formula, symmetry, lab value, method, mean atomic volume [A^3/atom]
RbTlSc2Te4, P-6m2, -, DFT (PBEsol), 31.3
AsCu3S4, P-43m, AsCu3S4 (Pmn21): volume 18.27 Å³/atom (diffraction), MS-B86bl, 18.5
Mg4Sr3Y, P4/mmm, -, PBEsol+U, 32.7
Au4SbSi3, I4/mmm, -, DFT (PBEsol), 18.7
Cd7MgS6Se2, P3m1, -, hybrid DFT (HSE06), 26.0
AgBrCl3Ga, P1, -, DFT (PBEsol), 29.3
In2N5Sc2Y, C2/m, -, DFT (PBEsol), 12.4
NiO8V3, Cm, -, DFT (PBEsol), 11.0